Compound & Space group & System & Theory & Calculated smallest direct gap [eV] & observed \\
\hline
Sr$_2$Bi$_2$Se$_5$ & P$\bar{3}$m1 & - & DFT-HSE06 & 1.195 & - \\
CaCl$_2$ & Fm$\bar{3}$m & under +2.25% shear between [110] and [001] & HSE06@PBE & 6.414 & unstrained CaCl2 (Pnnm): band gap = 10.5 eV (single crystal, XPS and quantum yield) \\
wurtzite CdS & P63mc & - & DFT-PBE & 1.227 & band gap = 2.42 eV (wurtzite, at Γ) \\
trigonal Ge$_2$Sb$_2$Te$_5$ & - & (0001) biaxial strain, ε = -2.4% & HSE06@PBE & 0.644 & unstrained Ge2Sb2Te5 (hexagonal, P-3m1): optical gap = 0.5 eV \\
GeSi$_2$O$_6$ & C2 & - & LAK & 5.256 & - \\
In2GaAl3N6 & Cm & -2.25% biaxial strain in the (001) plane, other dimensions held & HSE06@PBE & 3.102 & - \\
InGa$_2$Al$_2$Sb$_5$ & Imm2 & - & PBE+D3 & 0.340 & - \\
Ga$_2$SeS & - & 2D sheet, biaxial in-plane strain ε = +2% & PBE+SOC & 1.742 & - \\
MgZn3S4 & P-43m & -1.5% biaxial strain in the (111) plane, other dimensions held & DFT-PBE & 2.364 & Zn0.75Mg0.25S (alloy, P63mc): band gap = 3.95 eV (film, 300 K, optical transmission) \\
Sn2SbS2I3 & Cmcm & +3% biaxial strain in the (010) plane, other dimensions held & DFT (LDA) & 0.584 & unstrained Sn2SbS2I3 (orthorhombic, Cmcm): band gap = 1.65 eV \\
ScTaO4 & I-4m2 & - & DFT-PBEsol & 2.962 & - \\
cubic BaZrO3 & Pm-3m & +2.4% uniaxial strain along [001] & GW (G0W0@LDA) & 5.024 & unstrained BaZrO3 (cubic perovskite, Pm-3m): smallest direct gap = 4.89 eV (UV-visible transmittance) \\
MgScGaO$_4$ & R3m & ε_[0001] = +4.5%, uniaxial & DFT (LDA) & 3.064 & - \\
CaSnZr$_2$O$_6$ & P4/mmm & - & HSE06@PBE & 3.929 & - \\
GaAl$_3$B$_2$As$_6$ & Cm & -1.5% biaxial (001) strain at constant perpendicular cell length & DFT-PBE & 0.376 & - \\
Cd$_3$Zn$_3$SSe$_5$ & P3m1 & - & DFT-PBE & 0.654 & - \\
YAlN$_2$ & P4/mmm & at the lattice parameters of YScN$_2$ & LAK & 0.245 & - \\
Pb2ZrTiO6 & Pmm2 & at 10 GPa & DFT-PBEsol & 2.283 & - \\
wurtzite AlP & P63mc & - & DFT-HSE06 & 3.192 & AlP (F-43m): smallest direct gap = 3.6 eV (298 K, at zone centre) \\
cubic Rb$_2$SnBr$_6$ & - & pressurized to 2 GPa & LAK & 1.699 & - \\
CdTe & - & (001) biaxial strain, ε = -1.5% & HSE06@PBE & 1.345 & unstrained CdTe (F-43m): band gap = 1.5 eV (single crystal, 300 K, photoacoustic absorption edge) \\
AgNO$_3$ & R$\bar{3}$c & - & PBE+D3(BJ) & 1.885 & - \\
MgCl$_2$ & Cmcm & - & GW (G0W0@PBE) & 6.775 & MgCl2 (R-3m): band gap = 9.2 eV \\
cubic PbTiO3 & Pm-3m & - & HSE03 & 2.486 & - \\
cubic CsPbI$_3$ & - & - & HSE06@PBE & 1.724 & - \\
zinc-blende ZnS & F$\bar{4}$3m & - & DFT-PBE & 2.015 & band gap = 3.7 eV (zinc blende) \\
Sn$_2$S$_3$Se & P2$_1$/m & (001) biaxial strain, ε = -0.75% & PBE0@PBE & 2.322 & - \\
LaYLu$_2$O$_6$ & Pm & ε_[100] = -2%, uniaxial & HSE06@PBE & 5.378 & - \\
InAlP$_2$ & P$\bar{4}$m2 & - & GW (G0W0@PBE) & 2.456 & Al0.5In0.5P (alloy, F-43m): smallest direct gap = 2.61 eV (film, 6e+17 carriers per cm³, p-type cladding layer in laser structure, photoreflectance) \\
GaAl2P3 & P3m1 & - & DFT-PBE & 1.695 & - \\
zinc-blende SiGe & - & - & DFT-HSE06 & 2.623 & - \\
rock-salt PbTe & Fm$\bar{3}$m & - & r²SCAN+rVV10 & 1.026 & smallest direct gap = 0.32 eV (rocksalt, 300 K, direct) \\